First-principles data

## CuCo (P3m1), biaxially strained by +1.5% in the (0001) plane, cell otherwise fixed
DFT (PBE) results
mean nearest-neighbour (NN) spacing: 2.508 Å
shortest Co–neighbor distance in the first coordination shell: 2.429 Å
d_max from Co to its first coordination shell: 2.596 Å

## face-centered cubic platinum
PET-OMat-S (machine-learned potential) results
volume per atom: 15.6 Å³ per atom
measured: volume = 15.08 Å³/atom (diffraction)

## Co3Sn2S2 (R-3m), spins ferromagnetic
r2SCAN meta-GGA results
remark: doubtful: it includes the strain energy of another functional's geometry
formation enthalpy: -0.31 eV atom⁻¹

## Sn2ReMoS8 (P3m1), biaxially strained by -3% in the (0001) plane, cell otherwise fixed
PBE+D3(BJ) results
mean nearest-neighbour (NN) spacing: 2.468 Å
shortest Mo–neighbor distance in the first coordination shell: 2.430 Å
d_max from Mo to its first coordination shell: 2.435 Å

## NiPdCs4Sb4 (C2/m)
DFT (PBEsol) results
mass density: 5.318 g cm⁻³
mean nearest-neighbour (NN) spacing: 2.952 Å
unit cell dimension a: 14.82 Å
b-axis lattice constant: 7.554 Å
cell length c: 6.606 Å
lattice parameter β (conventional cell): 91.23 deg

## PdPt3 (Cmmm), ε_[100] = -1%, uniaxial
EAM (force field) results
volume per atom: 14.9 Å³ per atom

## NbTaLi2O6 (R-3)
RPBE results
electron effective mass m*: 0.64 mₑ

## K4SbNiO5 (Cm)
r2SCAN meta-GGA results
total magnetic moment per atom: 0.27 μB per atom